First-principles data

BaSeO<sub>3</sub> (barium selenite) in P2<sub>1</sub>/m, monoclinic by r2SCAN meta-GGA => volume 18 Å³/atom
Ca<sub>3</sub>Au<sub>5</sub> in P-62m, hexagonal by r2SCAN meta-GGA => volume 23 Å³/atom
KNa<sub>2</sub>P<sub>3</sub>O<sub>9</sub> in P-1, triclinic by r2SCAN meta-GGA => volume 13 Å³/atom; vs experiment: volume 13.45 Å³/atom (diffraction)
Y6Ga2O in P21/c by r2SCAN meta-GGA => volume 25 Å³/atom
Ca<sub>2</sub>HgZnSe<sub>4</sub> in I-42m, tetragonal by r2SCAN meta-GGA => volume 30 Å³/atom
Na<sub>2</sub>ICl in R-3m, rhombohedral by r2SCAN+rVV10 => volume 27 Å³/atom
Ba<sub>2</sub>GeSe<sub>4</sub> in Ama2, orthorhombic by r2SCAN+rVV10 => volume 32 Å³/atom; vs experiment: Ba2GeSe4 (P21/m): volume 30.72 Å³/atom (diffraction)
Ca<sub>7</sub>PbSn<sub>4</sub>Se<sub>16</sub> in C2/m, monoclinic by HSEsol => volume 28 Å³/atom
PbNiF<sub>6</sub> in R-3, rhombohedral by HSE06 hybrid DFT => volume 15 Å³/atom; vs experiment: volume 13.71 Å³/atom (diffraction)
GeSi<sub>2</sub>As<sub>3</sub> in C2/m, monoclinic by r2SCAN+D4 => volume 23 Å³/atom
Sc2Mo2C3 in C2/m by r2SCAN meta-GGA => volume 13 Å³/atom
Ti16Fe31Ga16 in I-43m, no spin by r2SCAN meta-GGA => volume 12 Å³/atom
NbTe<sub>3</sub> in Cmcm, orthorhombic by vdW-DF-cx => volume 26 Å³/atom
Bi<sub>4</sub>As<sub>2</sub>Se<sub>3</sub> in P-3m1, trigonal by r2SCAN+rVV10 => volume 28 Å³/atom
HfGeTe<sub>4</sub> in Cmc2<sub>1</sub>, orthorhombic by vdW-DF3-opt2 => volume 29 Å³/atom; vs experiment: volume 29.03 Å³/atom (290 K, diffraction)
AlSe in P63/mmc by HSE06+D3 => volume 24 Å³/atom